Simulation summary

tin carbide (#186) by hybrid DFT (HSE06) => calculated minimum direct band gap 1.679 eV
Mg$_{3}$ZnO$_{4}$ (#65), -0.8% [010] uniaxial strain by PBE+D3(BJ) => calculated minimum direct band gap 3.231 eV
Mg2Pb4S5Se (P3m1), on the lattice of Mg2Cd4S5Se by HSE06@PBE => calculated minimum direct band gap 1.360 eV
2H-copper indium oxide (#194) by GW (G0W0@PBE) => calculated minimum direct band gap 1.883 eV
Sc2LuAlO6 (P-6m2), at 6 GPa by WC => calculated minimum direct band gap 3.603 eV
WMoSe$_{4}$ (#164), at 6 GPa by TPSS => calculated minimum direct band gap 1.421 eV; vs measured: WMoSe4 (alloy, P63/mmc) at ambient pressure: smallest direct gap = 1.56 eV (optical absorption at room temperature)
alpha-quartz silica (#154), under biaxial strain of +2% in the (0001) plane by GW (G0W0@PBE) => calculated minimum direct band gap 9.115 eV; vs measured: unstrained SiO2 (P42/mnm): optical gap = 8.75 eV (single crystal, 290 K, optical absorption threshold)
TiWO5 (Pm), -2% biaxial strain in the (001) plane by DFT-PBEsol => calculated minimum direct band gap 1.662 eV
YPb$_{2}$TaO$_{6}$ (#25) by DFT (r2SCAN) => calculated minimum direct band gap 2.938 eV
GeSiN2O (Cm), +3% uniaxial strain along [010], other dimensions held by DFT-PBE => calculated minimum direct band gap 3.133 eV
MoSeTe (#186) by HSE03 => calculated minimum direct band gap 1.485 eV
MoWS4 (P-6m2), +0.5% biaxial strain in the (0001) plane by LDA (VWN) => calculated minimum direct band gap 1.494 eV; vs measured: unstrained Mo0.5W0.5S2 (alloy, 2H, P63/mmc): smallest direct gap = 1.94 eV (80 K, reflectance spectroscopy)
In$_{2}$PO$_{5}$ (#2), under biaxial strain of -1% in the (001) plane by DFT-PBEsol => calculated minimum direct band gap 2.622 eV
Ge$_{3}$Sn$_{2}$SiN$_{8}$ (#6), +1% [100] uniaxial strain by HSE06@PBE => calculated minimum direct band gap 2.788 eV
Cu2GaAlO4 (P-3m1), +2% biaxial strain in the (0001) plane by HSEsol => calculated minimum direct band gap 3.939 eV
Ruddlesden-Popper Sr$_{2}$HfO$_{4}$ by DFT-PBEsol => calculated minimum direct band gap 3.853 eV